Q: What does DFT-r2SCAN give for NdOsSi (Pnma)?
A: The volume is 18.9 Å³ per atom.

In experiments on Ba3(BO3)P (P63/mmc), the volume is 22.13 Å³/atom (diffraction).
Task: estimate the DFT-r2SCAN result for Ba3(BO3)P (P63/mmc).
Answer: volume 22.4 Å³ per atom

Q: What does r2SCAN+rVV10 give for TlCaI3 (Cmcm)?
A: The volume is 48.6 Å³ per atom.

Q: What does r2SCAN+rVV10 give for La5SbAs4 (P4/nmm)?
A: The volume is 30.5 Å³ per atom.

Task: estimate the r2SCAN+rVV10 result for CsSiN2H (Immm).
Answer: volume 16.7 Å³ per atom

Q: What does vdW-DF-cx give for ScSe3 (P21/m)?
A: The volume is 22.6 Å³ per atom.

Task: estimate the DFT-r2SCAN result for Ac2O2Te (I4/mmm).
Answer: volume 24.7 Å³ per atom

Q: What does DFT-r2SCAN give for Be4Al5B11O28 (P1)?
A: The volume is 8.3 Å³ per atom.

Task: estimate the r2SCAN+rVV10 result for BaCeAs2 (R-3m).
Answer: volume 30.7 Å³ per atom

Task: estimate the rev-vdW-DF2 result for K2CdI2F2 (I4/mmm).
Answer: volume 26.7 Å³ per atom

Task: estimate the r2SCAN+rVV10 result for Cu3PaS4 (P-43m).
Answer: volume 22.7 Å³ per atom

Q: What does r2SCAN+rVV10 give for AgNbTe2 (P6_3mc)?
A: The volume is 24.8 Å³ per atom.